DFT results

Compound	Symmetry	Case	measured	Theory	Remark	Result
Ga5ScN6	P3m1, #156	fixed Ga5AlN6 cell	-	PBE	without LO-TO splitting	highest phonon wavenumber at q = 0 (without LO–TO splitting) 748 1/cm
Pt2Si3	P63/mmc, #194	+2.4% (0001) biaxial strain	-	PBE	-	volume 16.8 A^3/atom
MnTe	R-3m, #166	-	MnTe (NiAs type, P63/mmc): ordered moment = 5 μB (for Mn)	WC+U	-	maximum spin magnetic moment on a single atom 4.430 μB
CoAgSnSb	Pmn21	on the lattice of CoAgGaSb	-	PBE	-	nearest-neighbor distance averaged over all atoms 2.614 Å; mean bond length between the Sn site and its 6 nearest neighbours 2.684 Å
Hf4ZrC4P	R3m, #160	-	-	PBE	-	D(E) averaged from about 0.2 eV below to about 0.2 eV above EF 0.147 states/eV per atom
MnFeCoNi	Pmm2, #25	uniaxially strained by +0.8% along [100]	-	PBEsol	-	D(E) averaged from about 0.4 eV below to about 0.4 eV above EF 1.245 states/eV per atom; maximum spin magnetic moment on a single atom 2.365 μB; energy relative to the unstrained structure 0.542 meV atom⁻¹; uniaxial stress σ (positive in tension) 2.226 GPa
rock-salt PbSe	-	-	volume = 28.45 Å³/atom (120 K, diffraction)	r2SCAN	-	volume 29.5 A^3/atom
LaYO3	P3m1, #156	-	-	SevenNet-0 (machine-learned potential)	-	volume 15.3 A^3/atom
La3Ag3Si2Ge	P-6, #174	+0.5% (0001) biaxial strain	-	r2SCAN	-	energy relative to the unstrained structure 0.362 meV atom⁻¹; average in-plane stress (tensile positive) 0.579 GPa
PbHgSeTe	R3m, #160	pressurized to 0.5 GPa	-	r2SCAN	-	cell length a 4.370 Å; unit-cell edge length c 20.91 Å; density 8.847 g cm⁻³; nearest-neighbor distance averaged over all atoms 2.975 Å; minimum first-shell distance around Hg 2.956 Å; largest Hg–ligand distance in the first coordination shell 3.050 Å
Au5Sn	R32	-	volume = 17.88 Å³/atom (diffraction)	vdW-DF2	-	volume 21.5 A^3/atom
Co2PdPt	P21/m, #11	-	-	optB88-vdW	-	D(E) averaged from about 0.2 eV below to about 0.2 eV above EF 1.098 states/eV per atom; spin polarization near EF -67.77 %; maximum spin magnetic moment on a single atom 1.806 μB
ZrTiO4	P-4m2, #115	-	ZrTiO4 (alloy, Pbcn): band gap = 3.65 eV (diffuse reflectance at room temperature)	PBEsol	-	calculated direct gap Eg,dir 2.450 eV
CrMoO6	P4/mmm, #123	-	-	PBE	without LO-TO splitting	highest phonon wavenumber at q = 0 (without LO–TO splitting) 778 1/cm
HgZn2S2Se	P3m1	-	-	PBE	-	calculated direct gap Eg,dir 0.636 eV
SnGeO4	Cmmm, #65	+1.5% (001) biaxial strain	-	HSE06@PBE	-	calculated bandgap 2.59 eV
GaP	-	+1% (110) biaxial strain	GaP (F-43m): electron mass = 0.25 m_e (n-type, cyclotron mass, B along [100], pulsed-field cyclotron resonance)	revPBE	doubtful	electron effective mass 0.20 m0
TaNbC2	P-6m2, #187	-	-	PBE	-	D(E) averaged from about 0.2 eV below to about 0.2 eV above EF 0.842 states/eV per atom; mean magnitude of the group velocity on the Fermi surface 3.280 10⁵ m/s
FeSi-type RhSn	-	uniaxially strained by +1% along [110]	-	PET-MAD-S 1.6 (machine-learned potential)	-	energy relative to the unstrained structure 0.815 meV atom⁻¹; uniaxial stress σ (positive in tension) 1.426 GPa
K3NaFeCl6	R-3m, #166	-	-	LDA	doubtful: the smearing may have much effect on the result	calculated bandgap 0.00 eV
YCo5	P6/mmm, #191	uniaxially strained by -1.5% along [0001]	unstrained YCo5 (P6/mmm): volume = 14.06 Å³/atom (diffraction)	PBEsol	-	volume 13.0 A^3/atom
YNbO4	P-4m2, #115	pressurized to 12 GPa	YNbO4 (C2/c) at ambient pressure: volume = 12.22 Å³/atom (diffraction)	PBE	-	volume 10.9 A^3/atom
RbGaO2	Fd-3m, #227	-2% (001) biaxial strain	-	PBEsol	-	density 4.286 g cm⁻³; nearest-neighbor distance averaged over all atoms 2.209 Å; minimum first-shell distance around Rb 3.414 Å; largest Rb–ligand distance in the first coordination shell 3.614 Å
MoSTe	-	2D sheet, uniaxial ε = +1% along the shortest lattice translation	-	HSE06@PBE	doubtful	E_vac − E_VBM 5.99 eV